Q: What does MACE-MPA-0 (machine-learned potential) give for tetragonal YbNi2Si2 [I4/mmm, tetragonal] (+1.5% biaxial strain in (100), no Poisson relaxation)?
A: The E(ε) − E(0) is 5.303 meV/atom and the mean biaxial stress (tension positive) is 3.619 GPa.

Q: What does rSCAN give for cubic PdSn2 [Fm-3m, cubic]?
A: The theoretical E_g is 0.00 eV.
Experiment gives PdSn2 (phase not stated) a band gap of 0 eV (a metal, no gap).

Task: estimate the HSE result for trigonal PdPt2In3 [P-3m1, trigonal].
Answer: density of electronic states g(E) within roughly 0.4 eV on either side of the Fermi level 0.269 states/eV per atom, highest Γ-point phonon frequency of the simulation cell 149.9 cm-1 and E_mix (ref. PdIn and PtIn, both Pm-3m) -20.65 meV/atom

Task: estimate the HSE result for cubic PdAg7 [Fm-3m, cubic] (constrained to the PdZn7 lattice).
Answer: density of electronic states g(E) within roughly 0.2 eV on either side of the Fermi level 0.184 states/eV per atom

Task: estimate the DFT-LDA result for Ag3CuAl4 [P4/mmm].
Answer: density of electronic states g(E) within roughly 0.2 eV on either side of the Fermi level 0.357 states/eV per atom

Task: estimate the revTPSS result for tetragonal MgZn4O5 [I4/mmm, tetragonal] (ε_biax = +1.5% in the (100) plane).
Answer: theoretical direct band gap 2.147 eV
As measured, Zn0.8Mg0.2O (alloy, Fm-3m) has a smallest direct gap of 4.73 eV (film, abstract says band gap).

Q: What does HSE give for rhombohedral TlVF6 [R-3m, rhombohedral]?
A: The theoretical E_g is 3.68 eV.

Q: What does MACE-MPA-0 (machine-learned potential) give for tetragonal YPdAl5 [P4/mmm, tetragonal]?
A: The volume is 18.4 Å³/atom.